At the GGA-PBE level, tausonite (strontium titanium trioxide) shows a calculated widest gap near the Fermi level of 1.754 eV and a calculated gap between filled and empty levels of 1.754 eV. Measurements on it find a band gap of 3.2 eV (bulk). At the vdW-DF level, a (001)-oriented surface of wolframite-type zinc tungsten oxide (7.5 Å film) shows a calculated smallest direct gap of 2.850 eV. At the GGA-PBEsol level, a Hg substitutional on In (HgIn) in tetragonal nickel indium arsenide Ni6InAs in P4/mmm (1 in 4) (remark: doubtful) shows a density of states within about 0.4 eV of the Fermi level of 0.743 states/eV per atom. At the PBE+D3(BJ) level, a nanosheet of monoclinic yttrium lutetium chloride YLuCl6 in C2 (3 layers) shows a calculated smallest direct gap of 4.815 eV. At the r²SCAN level, the (100) surface of LiInO2 in I41/amd (8.7 Å film) shows an ionization energy of 5.67 eV. According to GGA-PBE, monoclinic Ge2Bi2SeTe4 in Cm has a calculated band gap of 0.33 eV. According to r²SCAN, a (11-20)-oriented surface of rhombohedral KO3Br in R3m (17.8 Å film) has an electron affinity of 2.26 eV. At the RPBE level, the neutral Cu interstitial (Cu_i) in tetragonal barium zirconium tin oxide Ba2ZrSnO6 in I4/m (30-atom cell) shows a calculated widest gap near the Fermi level of 1.596 eV and a calculated gap between filled and empty levels of 0.000 eV. When undoped BaZr0.5Sn0.5O3 (alloy, Pm-3m) is measured, the band gap is 4.2 eV (UV-vis diffuse reflectance at room temperature).